Calculated properties

corundum V₂O₃ (at 15 GPa) was studied in GGA-PBEsol, where its volume equals 8.9 Å³ per atom. When V2O3 (R-3c) at ambient pressure is measured, the volume is 9.86 Å³/atom (diffraction).
rock-salt ScN (#225) (-1.2% uniaxial strain along [110]) was studied in AM05, where its volume equals 11.1 Å³ per atom. Experimentally, unstrained ScN (Fm-3m) has a volume of 11.46 Å³/atom (diffraction).
Within WC, CaMnFeP2 (I-4m2) (+1% biaxial strain in the (001) plane) is found to have a volume of 14.4 Å³ per atom.
Within GGA-PBE, Zn3Ga2O6 (R3m) is found to have a volume of 11.6 Å³ per atom.